Simulation summary

In experiments on bulk Si (Fd-3m), the smallest direct gap is 3.4 eV (298 K, at Γ). With HSEsol, we obtain for the (111) surface of diamond cubic Si (space group Fd-3m) (15.8 Å film, hydrogen-capped) a calculated minimum direct band gap of 2.317 eV.
Experiment gives bulk TlPbI3 (Cmcm) a band gap of 2.23 eV (powder, 295 K, diffuse reflectance). With GGA-PBEsol, we obtain for a (110) slab of orthorhombic TlPbI₃ (space group Cmcm) (17.5 Å film) a calculated minimum direct band gap of 2.228 eV.